Computed values

According to revPBE, the yttrium gold germanide YAuGe [No. 186] has an atomic volume of 21.6 Å3/atom. As measured, YAuGe (P63mc) has a volume of 20.52 Å³/atom (diffraction).
At the PBEsol level, tremolite (Ca₂Mg₅Si₈O₂₂(OH)₂) shows an electronic dielectric constant of 2.80.
At the PBEsol+U level, scheelite-type europium(II) tungstate (remark: of the electrons alone, at long wavelengths, on the crystal relaxed again in that, with a U of 8.8 eV on Eu and 6.2 eV on W) shows a refraction index of 1.99 and an optical anisotropy Δn of 0.00121.
According to LAK, A15 V3Si [Pm-3n] has an atomic volume of 13.3 Å3/atom. In experiments on it, the volume is 13.30 Å³/atom (diffraction).
At the vdW-DF-cx level, hexaindium heptasulfide (In₆S₇) [No. 11] shows a unit-cell parameter a of 9.084 Å, a unit cell dimension b of 3.884 Å, a c-axis length of 17.079 Å and a β of 101.72 deg. In experiments on it, a = 9.09, b = 3.887 Å (crystal structure determination, on the paper's own axes).
At the r2SCAN level, rock-salt lanthanum monotelluride shows a unit-cell parameter a of 6.493 Å. Experimentally, it has a = 6.43 Å (NaCl structure, X-ray powder diffraction).
At the SCAN level, β-brass (CuZn) shows a unit-cell parameter a of 2.902 Å. Experiment gives it a = 2.951 Å (CsCl type (B2)).
At the PBE0 level, B1 Fe1 O4 Pb1 [No. 62] shows a theoretical energy band gap of 4.30 eV.
At the AM05 level, holmium orthovanadate (HoVO₄) [No. 141] shows a unit-cell parameter a of 7.095 Å and a c-axis length of 6.215 Å. As measured, it has a = 7.123, c = 6.289 Å (zircon, powder XRD).
At the vdW-DF2 level, O11 Pr2 Te4 [No. 15] (remark: 4f levels left out) shows a theoretical energy band gap of 3.18 eV.
According to PBE, monoclinic CuMnO₂ has an incompressibility of 103 GPa. In the lab, it shows a bulk modulus of 116 GPa (monoclinic distorted delafossite, powder, synchrotron XRD in diamond anvil cell).
At the optB88-vdW level, spinel CdIn2O4 [Fd-3m] shows an atomic volume of 14.2 Å3/atom. Experimentally, it has a volume of 13.75 Å³/atom (diffraction).